* triclinic W2CuCaO8 (P-1, No. 2), point defect P_O (site 4 of 4), 1/32 substitution: DFT (r2SCAN) lattice constant a 4.903 Å, cell length b 5.754 Å, unit-cell edge length c 6.382 Å, mean separation between the doped site and its nearest neighbour (NN) 2.205 Å, volumetric strain based on volume per atom 4.374 %
* monoclinic Ga6P3As2Sb (Cm, No. 8), neutral point defect V_As (site 1 of 2), 36-atom host supercell: r2SCAN+D4 computed HOMO-LUMO energy gap ΔE_HL 0.000 eV
* trigonal NiPtCo2Fe2 (P-3m1, No. 164): EAM (force field) V/N 11.4 A^3/atom
* cubic FeSi (Pm-3m, No. 221), point defect Pt_Fe, 1/16 substitution: DFT (r2SCAN) average DOS within approximately ±0.4 eV of the Fermi level 0.385 states/eV per atom, spin polarization around the Fermi energy 19.79 %, total spin moment m_s of the cell 1.531 μB, largest local spin magnetic moment μ_spin 1.209 μB
* monoclinic LaKGeS4 (P21, No. 4), neutral point defect V_Ge, 28 atoms per supercell, pure elements as reference: LAK (remark: doubtful: it includes the strain energy of another functional's geometry) defect formation enthalpy ΔH_f 3.67 eV
* rhombohedral MnPbAg2Cl6 (R-3, No. 148), neutral point defect V_Ag, 30-atom host supercell: DFT (r2SCAN) total spin moment m_s of the cell 14 μB, largest local spin magnetic moment μ_spin 4.510 μB
* Ir2Ti2Mg, (101)-oriented film, film thickness ~11 Å, plane indexed on the ordered lattice, Rh replacing the outermost Ir atoms: hybrid DFT (HSE06) E_vac − E_F 3.66 eV
* tetragonal NbZrSi2As2 (P4mm, No. 99), point defect W_Zr, 1/4 substitution: r2SCAN+SOC (remark: doubtful: it includes the strain energy of another functional's geometry) ΔE_sub 2.07 eV
* tetragonal AlCu4Sr2Ge3 (P-4m2, No. 115), neutral point defect V_Ge (4-fold site), 30-atom host supercell: DFT (r2SCAN) average nearest-neighbor outward relaxation at the defect site 0.072 Å, max. displacement of host atoms 0.115 Å
* CaCl2, (101)-oriented film, roughly 14 Å in thickness, outermost Cl sites occupied by I: optB88-vdW valence band maximum below the vacuum level 6.47 eV
* NiTiGe half-Heusler(110), film thickness 11.9 Å: MACE-MPA-0 (machine-learned potential) specific surface energy 1.82 J/m2
* MnP-type PtGe(110), film thickness 7.8 Å: DFT (PBEsol) E_vac − E_F 4.79 eV
* triclinic FeCuBr3I (P1, No. 1), point defect Se_Br (site 2 of 3), 1/12 substitution: BEEF-vdW (remark: doubtful: it includes the strain energy of another functional's geometry) ΔE_sub 1.49 eV
* orthorhombic VTiO4(110) (Pmma, No. 51), film thickness 6.6 Å: HISS largest local spin magnetic moment μ_spin 1.565 μB
* tetragonal Pt5MoV4 (P4/mmm, No. 123): vdW-DF-C09 average DOS within approximately ±0.2 eV of the Fermi level 0.764 states/eV per atom
* La2Pd3CuAl4 (P-4m2), Li substituting for Pd (4-fold site), 1 in 12: r2SCAN+rVV10 ΔE_sub 1.76 eV
* tetragonal NiCoTa(100) (I4mm, No. 107), film thickness 4.7 Å: DFT-LDA magnetic moment 0.21 μ_B/atom
* CsKSiH6 (F-43m), (110) surface, 8.6 Å film: PET-OMat-S (machine-learned potential) specific surface energy 0.13 J/m2
* rhombohedral NbCu3Se3Te (R3m, No. 160): DFT (r2SCAN) lattice constant a 8.192 Å, unit-cell edge length c 9.769 Å
* orthorhombic Cu4La2As2P (C2221, No. 20): optPBE-vdW (remark: doubtful: it includes the strain energy of another functional's geometry) enthalpy of formation -0.61 eV/atom
* BaZrPd2Sb2 (P-3m1), (11-20) surface, 4.6 Å film: DFT (r2SCAN) specific surface energy 0.89 J/m2
* monoclinic Ni5CoRh4(100) (C2/m, No. 12), film thickness 12.8 Å: DFT (r2SCAN) magnetic moment 1.07 μ_B/atom
* hexagonal AlAgO2 (P63/mmc, No. 194), point defect Ge_Ag, 1/8 substitution: hybrid DFT (HSE06) (remark: doubtful) computed largest gap near E_F 0.653 eV [lab value: undoped AlAgO2 (Pna21): band gap = 2.95 eV (powder)]
* InPt5, (010)-oriented film, ~8 Å thick ({110} of the parent cubic lattice), outermost Pt replaced by Rh: PBEsol+DMFT computed band gap 0.00 eV